First-principles data

hexagonal WO3 in P6/mmm by r²SCAN -> lattice parameter a 7.381 Å, unit cell dimension c 3.797 Å, volumetric mass density 6.446 g/cc, mean NN distance 1.900 Å, mean bond length at the O site for 2-fold coordination 1.900 Å; vs lab value: a = 7.298, c = 3.899 Å (diffraction); WO3 (P21/c): density = 7.29 g/cm³ (298 K)
Cd₃Sn in Pm3̄m by LDA -> average volume per atom 21.9 Å^3/atom
Ag2TeI4 in I4/m, +1.6% biaxial strain in the (100) plane by PBEsol -> calculated minimum vertical band gap 1.484 eV
LiI in P3̄m1 by DD-r²SCANH -> calculated bandgap 6.70 eV; vs lab value: LiI (Fm-3m): band gap = 5.9 eV
HfSi in Fm-3m by PBEsol -> resistivity ρ at 300 K 37.1 μΩ-cm
Li₃BrCl₂ in Imm2 by GW (G0W0@PBEsol) -> calculated bandgap 7.64 eV
ZrAl2 in P6/mmm, -1.5% uniaxial strain along [1-100] by r²SCAN (remark: without LO-TO splitting) -> highest optical phonon frequency at Γ 428 cm-1
Al₄PAs₂Sb in R3m by LDA -> m_e* 0.32 m₀